When vacancy-ordered double perovskite cesium hexachlorostannate(IV) (biaxially strained by -3% in the (110) plane) is calculated with DFT (PBE), the energy relative to the unstrained structure is 3.277 meV/atom and the average in-plane stress (tensile positive) is -0.525 GPa.
We ran PET-OMat-S+D3(BJ) (machine-learned potential) on MgMnTe2 [P3m1] (in the MgZnTe2 lattice) (remark: without LO-TO splitting) and found that its highest-frequency Γ mode without LO–TO splitting is 273 cm^-1.
When Ba2LaTaO6 [R-3] (biaxially strained by +3% in the (0001) plane) is calculated with PW91 (remark: doubtful), the hole effective mass mh* harmonically averaged over directions is 2.648 m₀.
We ran HSE06@PBE on CdZn2O3 [Cm] (ε_[100] = +1.5%, uniaxial) and found that its computed minimum direct band gap is 1.755 eV.
When a two-dimensional structure of Hf3TiSSe7 (in-plane εxx = εyy = +2%) is calculated with LAK, the electron affinity is 5.28 eV.
When CdSnI4 [C2/m] is calculated with DFT-LDA, the lowest zone-centre optic mode frequency (negative when imaginary) is 36.55 cm^-1.
When Sn3S2Se [P-3m1] (on the lattice of Pb3S2Se) is calculated with LAK, the computed bandgap is 0.15 eV.
We ran rVV10 on manganese monotelluride [Fm-3m] (remark: not the ground state) and found that its D(E) averaged from about 0.2 eV below to about 0.2 eV above EF is 0.788 states/eV per atom, its mean magnitude of the group velocity on the Fermi surface is 4.600 10⁵ m/s, its spin polarisation near the Fermi level is -31.70 % and its largest local magnetic moment (spin contribution) is 4.028 Bohr magnetons. Measurements on MnTe (NiAs type, P63/mmc) find an ordered moment of 5 μB (for Mn).
When InAlP2 [P-4m2] is calculated with GW (G0W0 from PBEsol), the computed bandgap is 2.17 eV. When Al0.5In0.5P (alloy, F-43m) is measured, the smallest direct gap is 2.69 eV (film, 5 K).
When Ti2Mn6B5 [R-3m] is calculated with DFT (PBE), the enthalpy of formation is -0.21 eV/atom.
When BST 50/50 [Fm-3m] (biaxially strained by +2.4% in the (001) plane) is calculated with MACE-MPA-0 (machine-learned potential), the V/N is 13.1 A^3/atom.
When Pb2HfTiO6 [Imm2] is calculated with HSE06 hybrid DFT, the computed bandgap is 3.80 eV.